Computed values

[PET-OMAD-S (machine-learned potential)] Ga1 N1 Zn3 [Pm3̄m] (remark: without LO-TO splitting): top zone-centre optical mode = 397 1/cm
[GFN1-xTB (tight binding)] willemite-II silicon nitride, -1% uniaxial strain along [111] (remark: without LO-TO splitting): top zone-centre optical mode = 760 1/cm [experimental value: unstrained Si3N4 (P63/m): highest zone-centre phonon 1047 cm⁻¹ (Raman)]
[PET-OMAD-S (machine-learned potential)] HfW [Pm-3m], +0.8% biaxial strain in the (110) plane (remark: without LO-TO splitting): top zone-centre optical mode = 167 1/cm
[r2SCAN] Cd2SSe [P-6m2], +2.4% biaxial strain in the (0001) plane (remark: without LO-TO splitting): top zone-centre optical mode = 209 1/cm
[GFN1-xTB (tight binding)] cubic boron nitride, +3% uniaxial strain along [111], other dimensions held (remark: without LO-TO splitting): top zone-centre optical mode = 995 1/cm [experimental value: unstrained BN (zinc blende, F-43m): highest zone-centre phonon 1055 cm⁻¹ (UV Raman)]
[LDA] Ba1 Bi1 Cl1 O2 [Cmcm], +2% biaxial strain in the (001) plane (remark: without LO-TO splitting): top zone-centre optical mode = 561 1/cm
[PBE] rock salt calcium sulphide [Fm3̄m], +2.4% biaxial strain in the (111) plane (remark: without LO-TO splitting): top zone-centre optical mode = 200 1/cm [experimental value: unstrained CaS (Fm-3m): highest zone-centre phonon 232 cm⁻¹ (infrared spectroscopy)]
[PET-OMAD-S (machine-learned potential)] Ge4 In1 Pd1 Y2 [P4/mmm] (remark: without LO-TO splitting): top zone-centre optical mode = 217 1/cm
[r2SCAN] tantalum mononitride [P6₃mc] (remark: without LO-TO splitting): top zone-centre optical mode = 656 1/cm
[PET-MAD-S 1.6 (machine-learned potential)] ordered W₀.₅Mo₀.₅Te₂, isolated sheet, +0.8% biaxial strain in its plane (remark: without LO-TO splitting): top zone-centre optical mode = 273 1/cm
[PBEsol] Br4 Ge1 Sr4 [P4̄3m] (remark: without LO-TO splitting): top zone-centre optical mode = 155 1/cm
[PBEsol] LuAl2GaO6 [R3] (remark: without LO-TO splitting): top zone-centre optical mode = 694 1/cm
[rev-vdW-DF2] rock salt lanthanum monoselenide [Fm3̄m], at 6 GPa (remark: without LO-TO splitting): top zone-centre optical mode = 206 1/cm
[PET-MAD-S 1.6 (machine-learned potential)] C2 Hf2 N1 Zr1 [I4mm] (remark: without LO-TO splitting): top zone-centre optical mode = 579 1/cm
[PBEsol] TiNbCN [P4/mmm] (remark: without LO-TO splitting): top zone-centre optical mode = 613 1/cm
[PBE] L12 Fe₃Ga [Pm3̄m] (remark: without LO-TO splitting): top zone-centre optical mode = 285 1/cm
[PBEsol] alpha-magnesium antimonide, -1.6% uniaxial strain along [0001] (remark: without LO-TO splitting): top zone-centre optical mode = 248 1/cm
[PET-OMat-S (machine-learned potential)] ZrVSi4 [F222] (remark: without LO-TO splitting): top zone-centre optical mode = 431 1/cm
[PBE] ordered Sn₀.₂₅Si₀.₇₅O₂ [P3] (remark: without LO-TO splitting): top zone-centre optical mode = 1189 1/cm
[PET-OMat-S (machine-learned potential)] bismuth sulfide bromide, isolated sheet (remark: without LO-TO splitting): top zone-centre optical mode = 239 1/cm
[PET-OMAD-S (machine-learned potential)] lithium orthothiophosphate [I4̄2m], at 5 GPa (remark: without LO-TO splitting): top zone-centre optical mode = 555 1/cm
[GFN1-xTB (tight binding)] WSSe [P-3m1], +2.4% uniaxial strain along [1-100] (remark: without LO-TO splitting): top zone-centre optical mode = 421 1/cm [experimental value: WSSe (P3m1): highest zone-centre phonon 422 cm⁻¹ (film, 1 layer, 10 K, Raman)]
[LDA] As1 Ga1 In1 P1 [Pmm2], -0.75% biaxial strain in the (001) plane (remark: without LO-TO splitting): top zone-centre optical mode = 333 1/cm
[MACE-MPA-0 (machine-learned potential)] Fe2 Ni9 Pd1 [Cmmm] (remark: without LO-TO splitting): top zone-centre optical mode = 263 1/cm